formula & space group & case & theory & remark & result & measured \\
\hline
HfZrB4 & Pmma & 2 + 2 superlattice & r²SCAN & - & DOS within ~0.4 eV of E$_F$ 0.092 states/eV per atom & - \\
Lu$_3$LaSe$_4$F$_4$ & No. 44 & constrained to the LaLu$_3$S$_4$F$_4$ lattice & r²SCAN & - & ε(0) 17 & - \\
Tl$_2$Au$_4$SbBi & No. 69 & - & rMS-RPBEl & doubtful: it includes the strain energy of another functional's geometry & enthalpy of formation 0.0 eV per atom & - \\
Ti$_3$C$_2$P & No. 194 & - & HSE & - & DOS within ~0.4 eV of E$_F$ 0.275 states/eV per atom & - \\
HgPbK$_2$Cl$_6$ & No. 146 & - & LAK & - & mean atomic volume 31 A^3/atom & - \\
Al$_2$Ga$_2$N$_3$P & No. 8 & - & MACE-MPA-0 (machine-learned potential) & - & mean atomic volume 13 A^3/atom & - \\
wurtzite cadmium(II) telluride & - & - & rSCAN & - & calculated minimum direct energy gap 1.141 eV & CdTe (P63mc): band gap = 1.47 eV (film, UV-Vis absorption) \\
Ru$_5$TaSi$_4$ & No. 123 & biaxially strained by +1.5% in the (110) plane & HSE & - & DOS within ~0.2 eV of E$_F$ 0.286 states/eV per atom; average in-plane normal stress (+ tensile, − compressive) 4.665 GPa & - \\
Ni$_2$Nb & No. 63 & - & r²SCAN & - & mean atomic volume 13 A^3/atom & - \\
InNaRbKF$_6$ & No. 216 & - & LDA+SOC & - & mean atomic volume 15 A^3/atom & - \\
Zn$_2$SrSiAs & No. 107 & - & DFT-LDA & - & DOS within ~0.2 eV of E$_F$ 0.354 states/eV per atom & - \\
PbCaAg$_2$Br$_6$ & No. 146 & - & MACE-MPA-0 (machine-learned potential) & - & enthalpy of formation -1.2 eV per atom & - \\
GaB2P3 & P3m1 & - & r²SCAN & - & directionally averaged hole effective mass (harmonic mean) 0.278 m0 & - \\
ZrScLaMgO & No. 47 & - & HSE & - & DOS within ~0.4 eV of E$_F$ 0.587 states/eV per atom; maximum zone-centre phonon frequency ω$_{max}$ of the modelled cell 418.0 1/cm & - \\
MnPbF$_6$ & No. 166 & - & RS-DDH & - & largest local magnetic moment (spin contribution) 2.867 Bohr magnetons & - \\
Sn2SSeTe2 & P3m1 & +1% biaxial strain in the (0001) plane & HSE06+D3(BJ) & - & mean atomic volume 26 A^3/atom & - \\